When α-plumbic oxide (space group Pbcn, no. 60) is calculated with DFT (PBEsol) (remark: without LO-TO splitting), the top optical phonon is 598 cm⁻¹. Experimentally, PbO2 (P42/mnm) has a highest zone-centre phonon of 653 cm⁻¹ (Raman). When ε-indium(II) selenide is calculated with PET-MAD-S 1.6+D3(BJ) (machine-learned potential) (remark: without LO-TO splitting), the top optical phonon is 233 cm⁻¹. Measurements on it find a highest zone-centre phonon of 226 cm⁻¹ (Raman scattering). We ran PET-MAD-S 1.6 (machine-learned potential) on Hf<sub>2</sub>MoN<sub>3</sub> (space group P-3m1, no. 164) (remark: without LO-TO splitting) and found that its top optical phonon is 583 cm⁻¹. We ran PET-OMat-S (machine-learned potential) on Ta2CoNiSi2 (space group R3m) (remark: without LO-TO splitting) and found that its top optical phonon is 346 cm⁻¹. We ran SevenNet-0+D3(BJ) (machine-learned potential) on sodium lanthanum oxide (NaLaO<sub>2</sub>) (space group R-3m, no. 166) (remark: without LO-TO splitting) and found that its top optical phonon is 416 cm⁻¹. We ran DFT (PBEsol) on In<sub>4</sub>PAsSb<sub>2</sub> (space group R3m, no. 160) (remark: without LO-TO splitting) and found that its top optical phonon is 294 cm⁻¹. We ran MACE-MPA-0 (machine-learned potential) on Be2Ge (space group Fm-3m) (+0.75% biaxial strain in the (110) plane) (remark: without LO-TO splitting) and found that its top optical phonon is 397 cm⁻¹. We ran GFN1-xTB (tight binding) on Ga8SnGeO16 (space group P-1) (remark: without LO-TO splitting) and found that its top optical phonon is 639 cm⁻¹. When KNi2Se2 (space group I4/mmm) (-1% biaxial strain in the (001) plane) is calculated with PET-MAD-S 1.6 (machine-learned potential) (remark: without LO-TO splitting), the top optical phonon is 220 cm⁻¹. We ran DFT-LDA on Co<sub>4</sub>GeSi<sub>3</sub> (space group R3, no. 146) (P = 4 GPa) (remark: without LO-TO splitting) and found that its top optical phonon is 445 cm⁻¹. When B1 rubidium chloride (P = 1.5 GPa) is calculated with PET-OMat-S (machine-learned potential) (remark: without LO-TO splitting), the top optical phonon is 125 cm⁻¹. In the lab, RbCl (Fm-3m) shows a highest zone-centre phonon of 118 cm⁻¹ (film, far-infrared transmission). When GeSi3O8 (space group C2/m) (+2% biaxial strain in the (100) plane) is calculated with r2SCAN meta-GGA (remark: without LO-TO splitting), the top optical phonon is 905 cm⁻¹. When half-Heusler TiPtGe (space group F-43m) is calculated with DFT (PBEsol) (remark: without LO-TO splitting), the top optical phonon is 248 cm⁻¹. When SbAlNP (space group P3m1, no. 156) is calculated with DFT-LDA (remark: without LO-TO splitting), the top optical phonon is 610 cm⁻¹. We ran DFT-LDA on NaLiTe<sub>2</sub> (space group P6<sub>3</sub>/mmc, no. 194) (remark: without LO-TO splitting) and found that its top optical phonon is 237 cm⁻¹. When silver antimony disulfide (AgSbS<sub>2</sub>) (space group R3m, no. 160) is calculated with DFT (PBEsol) (remark: without LO-TO splitting), the top optical phonon is 324 cm⁻¹. When 1T-titanium(IV) selenide is calculated with r²SCAN+rVV10 (remark: without LO-TO splitting), the top optical phonon is 304 cm⁻¹. We ran DFT (PBE) on a two-dimensional (2D) nanosheet of gallium monosulfide (GaS) (in-plane uniaxial ε = +0.8%, ⊥ shortest lattice translation) (remark: without LO-TO splitting) and found that its top optical phonon is 346 cm⁻¹. When SnSi<sub>2</sub>Ge<sub>3</sub> (space group P3m1, no. 156) (uniaxial strain ∥ [0001]: +1%, transverse dimensions constant) is calculated with SevenNet-l3i5 (machine-learned potential) (remark: without LO-TO splitting), the top optical phonon is 328 cm⁻¹. We ran DFT (PBEsol) on zinc-blende AlP (space group F-43m) (+1.5% uniaxial strain along [001]) (remark: without LO-TO splitting) and found that its top optical phonon is 434 cm⁻¹. Experimentally, unstrained AlP (zincblende, F-43m) has a zone-centre TO phonon of 54.5 meV. When GaAl<sub>2</sub>PAs<sub>2</sub> (space group I-4m2, no. 119) (biaxially strained by +3% in the (001) plane, cell otherwise fixed) is calculated with PET-OMAD-S (machine-learned potential) (remark: without LO-TO splitting), the top optical phonon is 382 cm⁻¹. We ran SevenNet-0 (machine-learned potential) on TiTaCo<sub>2</sub> (space group Pmm2, no. 25) (remark: without LO-TO splitting) and found that its top optical phonon is 206 cm⁻¹. When Mg7ZnO8 (space group P2/m) is calculated with DFT (PBE) (remark: without LO-TO splitting), the top optical phonon is 644 cm⁻¹. We ran DFT (PBE) on PbSiGe<sub>2</sub> (space group P-4m2, no. 115) (remark: without LO-TO splitting) and found that its top optical phonon is 339 cm⁻¹.